DFT results

r2SCAN+rVV10 predicts that cadmium(II) iodate (C2/c) has a volume of 14.2 Å³/atom. In the lab, Cd(IO3)2 (P212121) shows a volume of 15.86 Å³/atom (diffraction).
PBE gives Ca3Pb (Pm-3m) a volume of 32.7 Å³/atom.
r2SCAN+rVV10 gives Ca3Be2F10 (P-1) a volume of 11.9 Å³/atom.
r2SCAN predicts that K4Na5Lu9O18 (P-3m1) has a volume of 14.1 Å³/atom.
r2SCAN+rVV10 predicts that PbCdI4 (C2/m) has a volume of 39.3 Å³/atom.
r2SCAN+rVV10 gives Li2GeMoO6 (R3) a volume of 10.1 Å³/atom.
r2SCAN+rVV10 predicts that cubic strontium difluoride has a volume of 16.0 Å³/atom. Measurements on it find a volume of 15.54 Å³/atom (diffraction).
vdW-DF-cx gives ZnAl2Se4 (I-4) a volume of 23.6 Å³/atom. As measured, ZnAl2Se4 (I-4) has a volume of 23.58 Å³/atom (diffraction).
r2SCAN gives HfCuSiAs (P4/nmm) a volume of 15.9 Å³/atom.
vdW-DF-cx predicts that CaPbGe2Cl14 (P-31c) has a volume of 33.0 Å³/atom.
r2SCAN predicts that Zn3WN4 (Pmn2_1) has a volume of 12.2 Å³/atom.
r2SCAN+rVV10 predicts that V2BN (Cmcm) has a volume of 8.7 Å³/atom.